Calculated properties

| Crystal | Symmetry | Case | experiment | Functional | Remark | Result |
|---|---|---|---|---|---|---|
| Mg3SSe2 | Immm | ε_biax = -1% in the (001) plane | - | PET-OMat-S (machine-learned potential) | - | mean phonon thermal conductivity κ_ph at a temperature of 300 K 5.850 W/mK; mean phonon thermal conductivity κ_ph at 300 K, excluding phonon-isotope scattering 5.952 W/mK |
| Sc2GaAl2N5 | R3m | - | - | PBEsol | doubtful | mean phonon thermal conductivity κ_ph at a temperature of 300 K 9.857 W/mK; lattice contribution to the c-axis thermal conductivity at 300 K 6.082 W/mK; mean phonon thermal conductivity κ_ph at 300 K, excluding phonon-isotope scattering 9.883 W/mK |
| GaAlN2 | R-3m | at 4.5 GPa | - | r2SCAN | doubtful | mean phonon thermal conductivity κ_ph at a temperature of 300 K 24.52 W/mK; basal-plane (⊥ c) lattice thermal conductivity at T = 300 K 24.41 W/mK; lattice contribution to the c-axis thermal conductivity at 300 K 24.74 W/mK; mean phonon thermal conductivity κ_ph at 300 K, excluding phonon-isotope scattering 24.75 W/mK |
| GaAlP2 | P-4m2 | - | - | PET-OMat-S (machine-learned potential) | - | mean phonon thermal conductivity κ_ph at a temperature of 300 K 39.07 W/mK; basal-plane (⊥ c) lattice thermal conductivity at T = 300 K 44.36 W/mK; lattice contribution to the c-axis thermal conductivity at 300 K 28.50 W/mK; mean phonon thermal conductivity κ_ph at 300 K, excluding phonon-isotope scattering 40.16 W/mK |
| MgCdSe2 | I-42d | - | - | PET-OMAD-S (machine-learned potential) | - | mean phonon thermal conductivity κ_ph at a temperature of 300 K 3.985 W/mK; basal-plane (⊥ c) lattice thermal conductivity at T = 300 K 3.994 W/mK; lattice contribution to the c-axis thermal conductivity at 300 K 3.969 W/mK; mean phonon thermal conductivity κ_ph at 300 K, excluding phonon-isotope scattering 4.059 W/mK |
| Cd2HgS3 | Cmc2_1 | - | - | PET-OMAD-S (machine-learned potential) | - | mean phonon thermal conductivity κ_ph at a temperature of 300 K 1.894 W/mK; mean phonon thermal conductivity κ_ph at 300 K, excluding phonon-isotope scattering 1.913 W/mK |
| InAlSb2 | Pmn21 | - | - | PET-OMAD-S (machine-learned potential) | - | mean phonon thermal conductivity κ_ph at a temperature of 300 K 7.957 W/mK; mean phonon thermal conductivity κ_ph at 300 K, excluding phonon-isotope scattering 8.002 W/mK |
| zinc-blende AlAs | F-43m | - | thermal conductivity 91 W/(m K) (zincblende, 298 K) | r2SCAN | - | mean phonon thermal conductivity κ_ph at a temperature of 300 K 101.6 W/mK; mean phonon thermal conductivity κ_ph at 300 K, excluding phonon-isotope scattering 101.6 W/mK |
| Al2Se3 | Imm2 | - | - | PET-MAD-S 1.6 (machine-learned potential) | - | mean phonon thermal conductivity κ_ph at a temperature of 300 K 10.71 W/mK; mean phonon thermal conductivity κ_ph at 300 K, excluding phonon-isotope scattering 11.37 W/mK |
| CrVO4-type AlPO4 | - | - | - | PET-OMAD-S (machine-learned potential) | - | mean phonon thermal conductivity κ_ph at a temperature of 300 K 18.87 W/mK; mean phonon thermal conductivity κ_ph at 300 K, excluding phonon-isotope scattering 18.89 W/mK |
| kesterite Cu2ZnSnSe4 | I-4 | -3% uniaxial strain along [001] | unstrained Cu2ZnSnSe4 (I-4): thermal conductivity 3.2 W/(m K) | PET-OMAD-S (machine-learned potential) | - | mean phonon thermal conductivity κ_ph at a temperature of 300 K 6.097 W/mK; basal-plane (⊥ c) lattice thermal conductivity at T = 300 K 6.161 W/mK; lattice contribution to the c-axis thermal conductivity at 300 K 5.968 W/mK; mean phonon thermal conductivity κ_ph at 300 K, excluding phonon-isotope scattering 6.173 W/mK |
| emplectite CuBiS2 | - | - | thermal conductivity 0.5 W/(m K) (300 K) | PET-MAD-S 1.6 (machine-learned potential) | - | mean phonon thermal conductivity κ_ph at a temperature of 300 K 2.228 W/mK; mean phonon thermal conductivity κ_ph at 300 K, excluding phonon-isotope scattering 2.231 W/mK |
| alpha-SnS | Pnma | +1% biaxial strain in the (100) plane | unstrained SnS (Pnma): thermal conductivity 1.23 W/(m K) (polycrystal, 295 K, less the electrons' part, laser flash) | PET-OMAD-S (machine-learned potential) | doubtful: it relaxed to a cell whose proportions differ from the given one's by over 8% | mean phonon thermal conductivity κ_ph at a temperature of 300 K 1.704 W/mK; mean phonon thermal conductivity κ_ph at 300 K, excluding phonon-isotope scattering 1.723 W/mK |
| Ba4TeS3 | Pm-3m | - | - | r2SCAN | - | mean phonon thermal conductivity κ_ph at a temperature of 300 K 2.978 W/mK; mean phonon thermal conductivity κ_ph at 300 K, excluding phonon-isotope scattering 2.989 W/mK |
| hexagonal InGaO3 | - | ε_biax = +0.8% in the (11-20) plane | - | PET-OMat-S (machine-learned potential) | - | mean phonon thermal conductivity κ_ph at a temperature of 300 K 14.50 W/mK; basal-plane (⊥ c) lattice thermal conductivity at T = 300 K 16.49 W/mK; lattice contribution to the c-axis thermal conductivity at 300 K 10.51 W/mK; mean phonon thermal conductivity κ_ph at 300 K, excluding phonon-isotope scattering 14.56 W/mK |
| LiBaSb | P6_3/mmc | - | - | r2SCAN | - | mean phonon thermal conductivity κ_ph at a temperature of 300 K 3.559 W/mK; basal-plane (⊥ c) lattice thermal conductivity at T = 300 K 3.745 W/mK; lattice contribution to the c-axis thermal conductivity at 300 K 3.189 W/mK; mean phonon thermal conductivity κ_ph at 300 K, excluding phonon-isotope scattering 3.676 W/mK |
| GeSi3 | P-4m2 | at 1.5 GPa | Si0.75Ge0.25 (alloy, amorphous): thermal conductivity 0.76 W/(m K) (298 K, sputtered film, out-of-plane), thermal conductivity 0.76 W/(m K) (film, differential 3-omega), thermal conductivity 0.76 W/(m K) (298 K, cross-plane, sputtered film) | PET-MAD-S 1.6 (machine-learned potential) | - | mean phonon thermal conductivity κ_ph at a temperature of 300 K 88.91 W/mK; basal-plane (⊥ c) lattice thermal conductivity at T = 300 K 94.89 W/mK; lattice contribution to the c-axis thermal conductivity at 300 K 76.95 W/mK; mean phonon thermal conductivity κ_ph at 300 K, excluding phonon-isotope scattering 99.29 W/mK |
| zinc-blende ZnTe | - | at a pressure of 6 GPa | ZnTe (F-43m) at ambient pressure: thermal conductivity 0.18 W/(cm K) (300 K, lattice part) | r2SCAN | doubtful | mean phonon thermal conductivity κ_ph at a temperature of 300 K 21.34 W/mK; mean phonon thermal conductivity κ_ph at 300 K, excluding phonon-isotope scattering 23.02 W/mK |
| Sn2GeSTe2 | P3m1 | - | - | r2SCAN | doubtful: two programs disagree under PBEsol | mean phonon thermal conductivity κ_ph at a temperature of 300 K 0.883 W/mK; basal-plane (⊥ c) lattice thermal conductivity at T = 300 K 1.048 W/mK; lattice contribution to the c-axis thermal conductivity at 300 K 0.554 W/mK; mean phonon thermal conductivity κ_ph at 300 K, excluding phonon-isotope scattering 0.886 W/mK |
| SnGeSi4 | I-4m2 | +1.2% shear strain between [110] and [001] | - | r2SCAN | doubtful: the differences between the cells may be largely numerical noise or rounding | mean phonon thermal conductivity κ_ph at a temperature of 300 K 40.47 W/mK; basal-plane (⊥ c) lattice thermal conductivity at T = 300 K 47.02 W/mK; lattice contribution to the c-axis thermal conductivity at 300 K 27.37 W/mK; mean phonon thermal conductivity κ_ph at 300 K, excluding phonon-isotope scattering 46.45 W/mK |
| zinc-blende InSb | - | - | thermal conductivity 0.166 W/(cm K), or 16.6 W/(m K) (298 K) | r2SCAN | - | mean phonon thermal conductivity κ_ph at a temperature of 300 K 16.09 W/mK; mean phonon thermal conductivity κ_ph at 300 K, excluding phonon-isotope scattering 16.20 W/mK |
| 2H-ZnS | - | - | ZnS (cubic, F-43m): thermal conductivity 0.27 W/(cm K) (300 K); ZnS (phase not stated): thermal conductivity 27 W/(m K) (polycrystal, CVD, multispectral grade); ZnS (wurtzite, P63mc): thermal conductivity 27 W/(m K) (in the basal plane) | r2SCAN | - | mean phonon thermal conductivity κ_ph at a temperature of 300 K 37.03 W/mK; basal-plane (⊥ c) lattice thermal conductivity at T = 300 K 37.39 W/mK; lattice contribution to the c-axis thermal conductivity at 300 K 36.33 W/mK; mean phonon thermal conductivity κ_ph at 300 K, excluding phonon-isotope scattering 41.00 W/mK |
| MgZn3O4 | P-43m | at a pressure of 8 GPa | - | PET-MAD-S 1.6+D3(BJ) (machine-learned potential) | - | mean phonon thermal conductivity κ_ph at a temperature of 300 K 33.40 W/mK; mean phonon thermal conductivity κ_ph at 300 K, excluding phonon-isotope scattering 37.11 W/mK |
| NaLiZnS2 | P3m1 | - | - | r2SCAN | - | mean phonon thermal conductivity κ_ph at a temperature of 300 K 3.336 W/mK; basal-plane (⊥ c) lattice thermal conductivity at T = 300 K 4.077 W/mK; lattice contribution to the c-axis thermal conductivity at 300 K 1.854 W/mK; mean phonon thermal conductivity κ_ph at 300 K, excluding phonon-isotope scattering 3.384 W/mK |